Calculated properties

4H-SiC (P63mc), (0001) in-plane biaxial strain of +1.5% | LDA (remark: without LO-TO splitting) | highest-frequency Γ mode without LO–TO splitting: 904 cm^-1; vs observed: unstrained SiC (3C (zinc blende), F-43m): highest zone-centre phonon = 797.5 cm⁻¹ (292 K, FTIR reflectance)
RuSi (ruthenium silicide) (P213), with the lattice vectors of CoSi | PET-MAD-S 1.6 (machine-learned potential) (remark: without LO-TO splitting) | highest-frequency Γ mode without LO–TO splitting: 576 cm^-1